Formula  Space group  Theory  Remark  Result  experiment
trinickel silicide  Pm-3m  OFR2  -  elastic constant C33 353 GPa; elastic constant C44 147 GPa; elastic constant C66 147 GPa  -
magnesium chromite  Fd-3m  revPBE+D3  -  volume 10 Å³/atom  volume 10.33 Å³/atom (diffraction)
Ag₇AsS₆  P2₁3  HSE06+D3  -  lattice constant a 10.325 Å  a = 10.475 Å (diffraction)
Fe₇C₃  Pnma  HSE06  it relaxed far from the starting structure; perhaps far from converged in the k-mesh  elastic constant C33 265 GPa; elastic constant C44 73.8 GPa; elastic constant C66 65.2 GPa  -
Mn₃B₄  Immm  rVV10  -  spin moment of Mn 1.58 μB  ordered moment 2.92 μB (orthorhombic, for Mn, 4.2 K, Mn I site)
Cr₅Ge₃  I4/mcm  HSE06+D3  in its own antiferromagnetic order  net moment 0.0 μB/atom  -
α-arsenic telluride  C2/m  r2SCAN+D4  -  volume 30 Å³/atom  volume 28.45 Å³/atom (diffraction)
FeSi-type chromium monosilicide  -  OFR2  -  lattice constant a 4.570 Å  a = 4.62 Å (B20 (FeSi type))
strontium tetraborate  Pmn2₁  HSE06+D3  -  volume 8 Å³/atom  volume 8.37 Å³/atom (diffraction)
Sr₄V₂O₂₁Se₆  Fdd2  rVV10  -  calculated band gap 2.5 eV  band gap 2.66 eV (powder, UV-vis diffuse reflectance)
lithium metagermanate  Cmc2₁  revPBE+D3  -  volume 11 Å³/atom  volume 10.66 Å³/atom (diffraction)
ThOS  P4/nmm  r2SCANh  -  calculated least direct gap 2.13 eV  optical gap 2.22 eV (at an unstated temperature, by optical absorption, on a single crystal)